LaSbO4 (Pbcn), (100) surface, 8.1 Å film / r2SCAN+D3(BJ) / electron affinity χ: 3.73 eV
YIn3N4 (Pm-3m), C substituting for N (next to 4 In and 2 Y), 1 in 16 / MACE-MPA-0 (machine-learned potential) / substitution energy: 2.62 eV
Ti2CN (Pmmn), neutral N-on-C antisite, 32-atom supercell, elemental reference states / PBEsol / formation enthalpy: -2.00 eV
Fe8Co4Ni3Pd (Pmm2) / PET-OMat-S (machine-learned potential) / Voigt–Reuss–Hill shear modulus: 42.85 GPa / modulus of elasticity (Hill average): 117.3 GPa / maximum zone-centre phonon frequency ω_max of the modelled cell: 289.4 1/cm / Poisson's ratio (Hill): 0.369 / isotropic aggregate VP: 4.898 km s⁻¹ / polycrystalline shear wave velocity: 2.232 km s⁻¹
rocksalt zirconium nitride (Fm-3m), (1 1 0) face, 4.9 Å thick film / PBE / calculated bandgap energy: 0.00 eV [measured: bulk ZrN (Fm-3m): band gap 0 eV (a metal, no gap)]
rhombohedral bismuth triiodide, two-dimensional (2D) nanosheet, 1-layer slab / revTPSS / valence band maximum below the vacuum level: 6.60 eV [measured: BiI3 (R-3): ionisation energy 6 eV (film, ultraviolet photoelectron spectroscopy)]
FeNiSi (Cmcm) / PBE (remark: not the ground state) / DOS within ~0.4 eV of EF: 0.787 states/eV per atom / spin polarisation of the electronic states near the Fermi level: -39.62 % / highest spin moment of any atom: 1.641 μB
anatase hafnium oxide, neutral Hf vacancy, O-rich case, periodic cell with 30 atoms / MACE-MPA-0 (machine-learned potential) / formation enthalpy: 5.21 eV
K2Sb2HfS6 (P-3) / PBE / calculated bandgap energy: 1.83 eV
V3MoO6 (R3) / PBEsol / formation energy from the elements: -2.22 eV atom⁻¹
Al8C4SO3 (R3m) / PBE+D2 (remark: doubtful: it includes the strain energy of another functional's geometry) / mixing enthalpy with respect to R3m Al2CO and R3m Al2CS: 59.81 meV per atom
gallium(II) sulfide (R-3m), two-dimensional (2D) nanosheet, 3L / revPBE+D3(BJ) / valence band maximum below the vacuum level: 5.69 eV [measured: GaS (P63/mmc): ionisation energy 6.5 eV]